Task: estimate the PBEsol result for HfN [F-43m].
Answer: average volume per atom 14.4 Å^3/atom
Experiment gives HfN (Fm-3m) a volume of 11.53 Å³/atom (diffraction).

Q: What does r²SCAN give for GeSSe [P3m1] (remark: doubtful: the gap is so narrow that the bands may be inverted)?
A: The electron band mass is 0.33 m_e.

Task: estimate the PBEsol result for YSc₂In₂N₅ [Imm2] (remark: doubtful: it includes the strain energy of another functional's geometry).
Answer: ΔEf -1.09 eV/atom

Q: What does r²SCAN give for a sheet of PtSSe (remark: doubtful)?
A: The IP is 6.62 eV.

Task: estimate the PBEsol result for Fe₇Co₄Ni₃ [P4/mmm] (uniaxial [001] strain of -0.75%).
Answer: average volume per atom 11.0 Å^3/atom

Task: estimate the PBE result for NaSnP [P6₃mc] (+3% (101̄0) biaxial strain).
Answer: c 12.10 Å, density 3.478 g/cm3, nearest-neighbor distance averaged over all atoms 2.746 Å, minimum distance from Na to its nearest neighbors 2.984 Å, maximum distance from Na to its first-shell neighbors 3.012 Å and strain along the (101̄0) plane normal -1.145 %
When unstrained NaSnP (P63mc) is measured, a = 3.882, c = 11.68 Å (298 K, powder XRD).

Task: estimate the GW (G₀W₀@PBEsol) result for 4H-silicon carbide [P6₃mc] (pressurized to 10 GPa).
Answer: calculated minimum direct band gap 4.310 eV
Measurements on SiC (3C, F-43m) at ambient pressure find a smallest direct gap of 6.0 eV (298 K).

Q: What does PBE0@PBE give for monoclinic hafnium oxide [P2₁/c]?
A: The calculated VBM–CBM gap is 6.62 eV.
In the lab, HfO2 (P21/c) shows a band gap of 5.8 eV (monoclinic).